Calculated properties

RuIr3 (Pm-3m) by r²SCAN => bulk modulus B 370 GPa [experiment: Ir0.75Ru0.25 (alloy, Fm-3m): bulk modulus 332 GPa (X-ray diffraction in a diamond anvil cell)]
Co3PdPt2 (Amm2) by PET-OMat-S (machine-learned potential) => bulk modulus B 177 GPa
tetragonal AgNi$_8$ (#139) by EAM (force field) => bulk modulus B 147 GPa
Co2NiCu3 (P3m1) by MACE-MPA-0 (machine-learned potential) => bulk modulus B 159 GPa
Ru2NiPdSi2 (P4/mmm) by PBEsol => bulk modulus B 226 GPa
monoclinic C$_3$Hf$_2$Ru$_2$ (#12) by PET-OMat-S (machine-learned potential) => bulk modulus B 199 GPa
tetragonal As$_3$Nb$_2$PSi$_4$V$_2$ (#107) by PET-OMat-S (machine-learned potential) => bulk modulus B 155 GPa
tetragonal Co$_3$Ru$_4$ (#139) by PET-OMat-S (machine-learned potential) => bulk modulus B 220 GPa
tetragonal Co$_2$P$_2$Y (#139) by LDA => bulk modulus B 177 GPa
monoclinic SSeSn$_6$Te$_4$ (#8) by r²SCAN (remark: doubtful: it relaxed to a cell whose proportions differ from the given one's by over 8%) => bulk modulus B 7 GPa
tetragonal AuMg$_2$Sc$_2$ (#139) by PBEsol => bulk modulus B 60 GPa
monoclinic CrN$_6$TiZr$_4$ (#12) by MACE-MPA-0 (machine-learned potential) => bulk modulus B 220 GPa